Calculated properties

1. C2H8Cl2N4NiS2 (Cc): r2SCAN+rVV10 ΔHf -0.40 eV per atom
2. Ga3PtSr2 (P63/mmc): r2SCAN ΔHf -0.68 eV per atom
3. Ga2PbI2Br2 (C2/m): r2SCAN+rVV10 ΔHf -0.58 eV per atom
4. Cu2TlK2Cl7 (I4/mmm): r2SCAN+rVV10 ΔHf -1.38 eV per atom
5. Np3HgTl3S8 (P-1): r2SCAN+rVV10 ΔHf -1.20 eV per atom
6. AuCu (Pmma): r2SCAN ΔHf -0.05 eV per atom [measured: AuCu (AuCu I, P4/mmm): formation enthalpy = -17.9 kJ/mol (298 K)]
7. PmLiTe2 (R-3m): r2SCAN+rVV10 ΔHf -1.53 eV per atom
8. PtSi (P4/nmm): r2SCAN ΔHf -0.62 eV per atom [measured: PtSi (Pnma): formation enthalpy = -120 kJ/mol (298.15 K)]
9. ZrCaO3 (R-3c): r2SCAN ΔHf -3.56 eV per atom [measured: ZrCaO3 (Pnma): formation enthalpy = -1766.9 kJ/mol, or -3.6625 eV/atom (298 K)]
10. Ca5Ba4 (I4/mmm): r2SCAN ΔHf 0.04 eV per atom
11. PdAg2Cl2F2 (Cmce): r2SCAN ΔHf -0.97 eV per atom
12. Cr13V3 (Amm2): r2SCAN ΔHf 0.03 eV per atom
13. AlInTe3 (P21/c): r2SCAN+rVV10 ΔHf -0.44 eV per atom
14. RuLa2 (Pnma): r2SCAN ΔHf -0.28 eV per atom
15. Zn7V3O19SH3 (P63mc): r2SCAN ΔHf -1.87 eV per atom
16. Ga2Ca3Sb4 (Pnnm): r2SCAN+rVV10 ΔHf -0.79 eV per atom